DFT results

With DFT-HSE06, we obtain for CoNi$_3$ [I4/mmm] (remark: doubtful: it relaxed to a cell whose proportions differ from the given one's by over 8%; without LO-TO splitting) a highest phonon wavenumber at q = 0 (without LO–TO splitting) of 299 cm⁻¹.

Calculations on LaGaSi [Pmmm] with r2SCAN+SOC yield an electronic density of states near the Fermi level (within about 0.2 eV) of 0.277 states/eV per atom.

With DFT-r2SCAN, we obtain for ScCoZn [Imma] an atomic volume of 14.6 Å^3/atom.

Calculations on Nb$_6$MoRh [Cmmm] with PET-MAD-S 1.6 (machine-learned potential) yield a bulk modulus K of 152 GPa.

Calculations on Ag$_2$HgGeS$_4$ [I-42m] with DFT-PBEsol yield a heat of formation of -0.24 eV per atom.

With DFT-r2SCAN, we obtain for KAlSeTe [I212121] a lowest ω$_{opt}$(Γ) (< 0 if imaginary) of 43.59 cm⁻¹, a mean high-frequency relative permittivity of 4.625 and a mean long-wavelength refractive index of 2.151.

Calculations on Sc$_8$Zr$_2$MgZn [I4/mmm] with HSEsol yield an electronic density of states near the Fermi level (within about 0.4 eV) of 0.900 states/eV per atom.

With MACE-MPA-0 (machine-learned potential), we obtain for CdPbGeO$_4$ [Pmc2$_1$] (+0.8% biaxial strain in the (100) plane) an atomic volume of 14.9 Å^3/atom.

Calculations on WRh2Al [I4/mmm] with DFT-PBEsol yield a bulk modulus K of 260 GPa.

With DFT-HSE06, we obtain for Cs2AuCdI [P4/nmm] (at 8 GPa) a lowest ω$_{opt}$(Γ) (< 0 if imaginary) of 19.47 cm⁻¹.

Calculations on CuMnAs [P4/nmm] (-3% biaxial strain in the (001) plane) with BLYP (remark: not the ground state) yield an electronic density of states near the Fermi level (within about 0.2 eV) of 0.692 states/eV per atom, a spin polarization around the Fermi energy of -18.90 % and a highest spin moment of any atom of 2.307 μ_B. Measurements on CuMnAs (tetragonal Cu2Sb type, P4/nmm) find an ordered moment of 3.6 μB (film, for Mn, 300 K, neutron diffraction).

With PBEsol+D3(BJ), we obtain for Rb$_2$SCl$_6$ [Fm-3m] (+0.5% uniaxial strain along [111]) a strain-induced change in total energy of 0.067 meV per atom and a uniaxial stress (+ tensile, − compressive) of 0.170 GPa.

With DFT-PBEsol, we obtain for cubic antiperovskite Mg$_3$NSb (at 4 GPa) a calculated direct gap E$_g$,dir of 0.903 eV. Measurements on Mg3NSb (Pm-3m) find a smallest direct gap of 1.3 eV (film, 295 K, optical absorption onset).

With MACE-MPA-0+D3(BJ) (machine-learned potential), we obtain for AlGa$_3$GeO$_8$ [Cm] an atomic volume of 10.7 Å^3/atom.

With r2SCAN+rVV10, we obtain for Hf$_2$RuN$_3$ [Immm] a heat of formation of -1.27 eV per atom.

With WC, we obtain for Mg$_3$AgAl$_3$Ge$_2$ [P-62m] (remark: doubtful: it includes the strain energy of another functional's geometry) a heat of formation of -0.18 eV per atom.